DFT results

compound, symmetry, case, functional, remark, result, lab value
Ni3Au2CuSn6, "P-31m, No. 162", "(11-20)-oriented surface, film thickness 10.6 Å", DFT-HSE06, -, DOS within ~0.2 eV of EF 0.445 states/eV per atom, -
PdNb2S4Se2, "C2/m, No. 12", "palladium-site aluminum, 1/5 substitution", r2SCAN+D3(BJ), -, cell parameter a 12.19 angstrom; unit-cell edge length b 3.306 angstrom; lattice constant c 9.963 angstrom; average distance from the dopant site to its 4 nearest neighbors 2.374 angstrom; volume change per atom 0.530 %, -
TiMo3, "Cmmm, No. 65", "(010)-oriented surface, film thickness 11.2 Å", DFT (LDA), doubtful: it includes the strain energy of another functional's geometry, surface energy γ 3.03 J m⁻², -
Ni7PdCu4Sn4, "Pmmm, No. 47", -, HSEsol+SOC, -, average volume per atom 12.9 Å³/atom, -
Ba3InS4Cl, "I4/mcm, No. 140", "neutral lithium interstitial, 36-atom supercell", DFT-PBEsol, -, theoretical largest spacing between adjacent energy levels near the Fermi level 2.046 eV; theoretical HOMO-LUMO gap 0.184 eV, -
Mg4ZrAg5, "P4/mmm, No. 123", "(110)-oriented surface, film thickness 6.8 Å", PET-OMat-S (machine-learned potential), -, surface energy γ 0.89 J m⁻², -
CaLa2ZrO6, R-3, "(11-20) surface, 11.9 Å film", DFT (LDA), -, theoretical minimum direct energy gap 3.460 eV, -
TiIrAu, "C2/m, No. 12", -, DFT-r2SCAN, -, closest atom–atom distance 2.542 angstrom, -
RuSe2, "Pa-3, No. 205", "(001)-oriented surface, film thickness 12.0 Å", HSE06@PBE, -, CBM depth below vacuum 4.24 eV, -
PbMn2Cl6, "P-31m, No. 162", -, r2SCAN+rVV10, -, largest local magnetic moment (spin contribution) 4.564 μB, -
LaPd4Se2, "P4_2/mnm, No. 136", "selenium-site tellurium, 1/8 substitution", optB88-vdW, -, DOS within ~0.4 eV of EF 0.495 states/eV per atom, -
MgZrIrAl, "F-43m, No. 216", "aluminum-site gallium, dopant: Ga, 25%", DFT-HSE06, -, cell parameter a 6.401 angstrom; average distance from the dopant site to its 8 nearest neighbors 2.779 angstrom; volume change per atom -0.117 %, -
YSc2N3, "P2_1/m, No. 11", "(100)-oriented surface, film thickness 5.6 Å", DFT-PBEsol, -, surface energy γ 2.88 J m⁻², -
Sr2Pd4Ge3Si, "P-4m2, No. 115", "palladium-site gold (site 3 of 3), 1/16 substitution", DFT-r2SCAN, -, cell parameter a 4.372 angstrom; lattice constant c 10.25 angstrom; average distance from the dopant site to its 5 nearest neighbors 2.630 angstrom; volume change per atom 0.591 %, -
Cu2SnTe3, "Imm2, No. 44", -, DFT-r2SCAN, -, cell parameter a 4.362 angstrom; unit-cell edge length b 12.98 angstrom; lattice constant c 6.081 angstrom; density 6.061 g/cm3; avg. NN distance rNN 2.610 angstrom; closest atom–atom distance 2.571 angstrom, "a = 4.274, b = 12.833 Å (powder XRD, on the paper's own axes); Cu2SnTe3 (tetragonal): density = 6.21 g/cm³"
LaY4Se5, "R-3m, No. 166", -, DFT-r2SCAN, -, cell parameter a 4.100 angstrom; lattice constant c 51.01 angstrom, -
CsBC4N4, "C2/c, No. 15", -, DD-r2SCANH, -, theoretical largest spacing between adjacent energy levels near the Fermi level 11.25 eV; theoretical HOMO-LUMO gap 11.25 eV, -
Sc2PdCuAl4, Amm2, "(110) surface, 8.8 Å film", DFT-HSE06, -, theoretical band gap Eg 0.00 eV, -
vacancy-ordered double perovskite Cs2SnBr6, -, -, DFT (LDA), doubtful: it includes the strain energy of another functional's geometry, formation energy -1.59 eV atom⁻¹, -
CaGeO3, "C2/c, No. 15", "(001)-oriented surface, film thickness 10.7 Å", DFT-HSE06, -, surface energy γ 0.76 J m⁻², -
Ba4Cu3O6Se, "Im-3m, No. 229", -, DFT-r2SCAN, -, cell parameter a 7.844 angstrom, -
TiPdAu2, "Pmmn, No. 59", "(100)-oriented surface, film thickness 4.7 Å", PET-OMat-S (machine-learned potential), -, surface energy γ 1.16 J m⁻², -
Ca2Pd2Cu4P5, I4/mmm, "neutral Ca vacancy, 26-atom cell, from the pure elements", rev-vdW-DF2, doubtful: it includes the strain energy of another functional's geometry, formation energy E_f 3.01 eV, -
Fe4Pt3Ni5, "Amm2, No. 38", "neutral platinum vacancy (next to 6 Fe and 6 Ni), 24-atom supercell, referenced to the pure elements", DFT-r2SCAN, -, formation energy E_f 2.96 eV, -
La3Pt4Zn2Cd2, "Imm2, No. 44", -, DFT-PBEsol, -, DOS within ~0.4 eV of EF 0.527 states/eV per atom; ΔE_mix vs. Immm La3Pt4Zn4 and Immm La3Pt4Cd4 12.82 meV atom⁻¹, -
LiFeHf2O6, "R3, No. 146", -, DFT-r2SCAN, doubtful, electron band mass 4.85 mₑ, -
ZnYInGeN4, "C2, No. 5", -, DFT-r2SCAN, -, median optical transition energy 6.217 eV; ΔE_mix vs. I-42m ZnY2GeN4 and I-42m ZnIn2GeN4 -12.39 meV atom⁻¹, -
Hf2Zr2VN5, "C2/m, No. 12", "(110)-oriented surface, film thickness 11.9 Å", DFT-HSE06, -, magnetic moment 0.11 μB per atom, -
NbMo3Se6Te2, P1, "Cl substituting for Se (site 1 of 6), 1 in 12", HSE06+D3(BJ), "doubtful: the average over energy may be far from the value at the Fermi level itself, and can even change the other way", DOS within ~0.4 eV of EF 0.285 states/eV per atom, -
HfAu, "Pmma, No. 51", -, DFT-PBEsol, -, B0 151 GPa, -
V2O3, C2/m, -, DFT-PBEsol, -, average volume per atom 9.2 Å³/atom, V2O3 (R-3c): volume = 9.91 Å³/atom (diffraction)
BiSbSe2Te, "P2_1/m, No. 11", "free-standing 2D crystal, 2 monolayers", r2SCAN+D3(BJ), -, cleavage energy Ecl 0.33 J m⁻², -